Computed values

crystal  symmetry  case  functional  remark  result  measured
N2 O3 Zr3  Cmcm, orthorhombic  -  DFT-PBE  doubtful  m<sub>h</sub>* (harmonic average over directions) 0.796 m_e  -
B6 N5 Sb1  P-6m2, hexagonal  -  r²SCAN+rVV10  -  D(E) averaged from about 0.4 eV below to about 0.4 eV above E<sub>F</sub> 0.095 states/eV per atom  -
NbW<sub>4</sub> intermetallic  Fmmm, orthorhombic  -  PET-OMat-S (machine-learned potential)  without LO-TO splitting  highest optical phonon frequency at Γ 221 cm^-1  -
OsRh3B8  Amm2  -0.8% biaxial strain in the (001) plane  DFT (LDA)  -  largest Os–ligand distance in the first coordination shell 2.230 Å; (001) out-of-plane strain 0.398 %  -
IrCo<sub>2</sub> intermetallic  Immm, orthorhombic  +4.5% biaxial strain in (010), no Poisson relaxation  DFT-PBE  -  mean distance to the closest neighbouring atom 2.608 Å; minimum first-shell distance around Co 2.593 Å; largest Co–ligand distance in the first coordination shell 2.745 Å  -
ordered Sc<sub>0.75</sub>Al<sub>0.25</sub>N  Pmmm, orthorhombic  +1.5% equibiaxial strain in (100)  AM05  -  elastic strain energy 6.881 meV per atom; average in-plane normal stress (+ tensile, − compressive) 7.198 GPa  -
Sr3InCoO6  R-3c  -  DFT (r2SCAN)  -  net magnetization 0.00 μB per atom  -
platinum cobalt silicide (PtCoSi<sub>2</sub>)  P2<sub>1</sub>, monoclinic  -  DFT-PBE  -  crystallographic density D<sub>x</sub> 10.03 g/cm^3; mean distance to the closest neighbouring atom 2.365 Å; a-axis lattice constant 4.587 Å; unit-cell edge length b 4.676 Å; unit cell dimension c 4.791 Å; ∠(a, c) of the conventional cell 91.48 °  -
B1 F4 In1 Te1  F-43m, cubic  -  DFT-PBE  -  crystallographic density D<sub>x</sub> 4.761 g/cm^3; mean distance to the closest neighbouring atom 1.924 Å; a-axis lattice constant 7.715 Å; ⟨d⟩ from the Te site to its 20 NNs 3.235 Å  -
NaCu<sub>2</sub> intermetallic  Fd-3m, cubic  -  DFT (LDA)  -  average volume per atom 14.3 A^3/atom  -
sodium lanthanum telluride (NaLaTe<sub>2</sub>)  R-3m, rhombohedral  -  DFT-PBEsol  without LO-TO splitting  highest optical phonon frequency at Γ 154 cm^-1  -
magnesium chloride (MgCl<sub>2</sub>)  P4<sub>2</sub>/mnm, tetragonal  -  DFT-PBEsol  -  average volume per atom 21.5 A^3/atom  MgCl2 (P-3m1): volume = 22.68 Å³/atom (diffraction)